Computed values

(100)-oriented LaCu2Si2 surface (space group I4/mmm), 8.2 Å thick layer | PBEsol | work function Φ: 3.9 eV
B2 PdCu (space group Pm-3m) | PBE | V/N: 14 Å3/atom; vs observed: volume 13.34 Å³/atom (diffraction)
α-quartz BeF2 (space group P3121), B(Be), substitution level 1/9 | LDA (remark: doubtful: it includes the strain energy of another functional's geometry) | substitution energy: 6.7 eV
KYSO (space group P2/m) | MACE-MPA-0 (machine-learned potential) | elastic Debye temperature θD: 384.9 K
SiSn (space group Cm), neutral Si(Sn) (site 3 of 5), supercell of 30 atoms, under silicon-rich conditions | AM05 (remark: doubtful: it includes the strain energy of another functional's geometry) | energy of formation: 0.0 eV
Ag3Br2I (space group I4/mmm) | PBEsol | V/N: 24 Å3/atom
YRe2GeC (space group Cmcm) | r2SCAN+rVV10 | density of states within about 0.4 eV of the Fermi energy: 0.516 states/eV per atom
(110)-oriented Li2ClBr surface (space group P4/mmm), 21.4 Å thick layer | TPSS | EA: 1.3 eV
AlBN2, (11-20)-cut slab, around 8 Å thick, {110} surface in the parent cubic setting, substitutional Sc on the outermost Al sites | PBEsol0 | EA: 0.8 eV
BP, (110)-cut slab, thickness ≈ 8 Å, Sb substituted for the outermost P | LDA | theoretical energy band gap: 0.0 eV
(110)-oriented rock salt HfN surface, 19.3 Å thick layer | PBE | theoretical energy band gap: 0.0 eV; vs observed: bulk HfN (Fm-3m): band gap 0 eV (a metal, no gap)
(010)-oriented YVSi2 surface (space group Pmc21), 10.8 Å thick layer | PBEsol (remark: doubtful: it includes the strain energy of another functional's geometry) | γ_surf: 1.6 J/m^2